formula & symmetry & theory & remark & result & measured \\
\hline
trippkeite CuAs$_{2}$O$_{4}$ & - & BEEF-vdW & in its own antiferromagnetic order & magnetic moment 0.00 μB/atom & net moment 0.15 μB/atom (at 1.85 K, by SQUID magnetometry, on randomly oriented crystals) \\
Ag$_{2}$In$_{2}$GeSe$_{6}$ & Cc & r2SCAN & - & lattice constant a 12.884 Å; lattice constant c 12.801 Å; cell angle β 109.40 degrees & a = 12.692, b = 7.492, c = 12.644 Å (on the paper's own axes) \\
tetragonal BaTiO$_{3}$ & P4mm & optB88-vdW & - & computed least direct gap 2.28 eV & smallest direct gap 3.05 eV (tetragonal, single crystal, 298 K, from k^2 extrapolation, optical absorption edge) \\
Rh$_{2}$S$_{3}$ & Pbcn & OFR2 & - & formation energy -0.59 eV/atom & formation enthalpy -262.47 kJ/mol (298 K) \\